DFT results

We ran r2SCAN+rVV10 on TlTaSe$_3$ in No. 20 and found that its cell volume per atom is 26.6 Å^3/atom.

When MnCoGa$_2$ in No. 139 is calculated with r²SCAN, the site magnetic moment (max.) is 3.53 Bohr magnetons, the magnetisation μ$_{0M}$ is 0.00 T, the abs(P(E$_F$)) is 0.0 % and the FM stabilisation energy against the most favourable competing order is -36 meV per magnetic atom. Experimentally, MnCoGa2 (Fm-3m) has a saturation moment per atom of 0.335 μB (5 K, magnetometry).

We ran a test of r2SCAN's magnetic order (no splitting calculated) on RbCu$_2$O$_2$F in No. 109 and found that its mean altermagnetic spin-splitting energy calculated with the HSE06 hybrid functional is 0.000 eV.

We ran GGA-PBE on RbAlO2 in Cmce and found that its formation energy is -2.49 eV per atom.